Calculated properties

| Compound | Symmetry | System | measured | Functional | Result |
|---|---|---|---|---|---|
| zinc-blende GaSb | F-43m | - | C44 = 43.2 GPa (cubic) | MS2 | elastic stiffness constant C$_{33}$ 81.6 GPa; elastic stiffness constant C$_{44}$ 41.4 GPa; elastic stiffness constant C$_{66}$ 41.4 GPa |
| SrHI$_{3}$O$_{9}$ | P2$_{1}$/c | geometry optimized with r2SCAN | - | G₀W₀@HSE06 | calculated energy band gap 5.76 eV |
| CsTi$_{3}$Bi$_{5}$ intermetallic | P6/mmm | - | - | BEEF-vdW | polycrystalline shear modulus G 13.4 GPa; Young's modulus (isotropic average) 33.5 GPa; polycrystalline Poisson's ratio ν 0.250; elastic stiffness constant C$_{11}$ 72.9 GPa; elastic stiffness constant C$_{12}$ 30.0 GPa; elastic stiffness constant C$_{13}$ 9.7 GPa |
| palladium cobaltate delafossite | - | - | - | HSEsol | volume 9.9 Å^3/atom |
| szomolnokite (FeSO$_{4}$·H$_{2}$O) | C2/c | - | - | BLYP | elastic stiffness constant C$_{33}$ 58.2 GPa; elastic stiffness constant C$_{44}$ 20.7 GPa; elastic stiffness constant C$_{66}$ 30.2 GPa |
| Ca5(BO3)3F | Cm | - | volume = 12.59 Å³/atom (diffraction) | BLYP | volume 13.2 Å^3/atom |
| D024 TiPd3 | P63/mmc | - | formation enthalpy = -260 kJ/mol (powder, direct synthesis calorimetry) | r²SCAN | E$_{form}$ -0.66 eV atom⁻¹ |
| V$_{4}$O$_{7}$ (tetravanadium heptoxide) | P$\bar{1}$ | - | - | HSEsol | V spin moment 1.45 μB |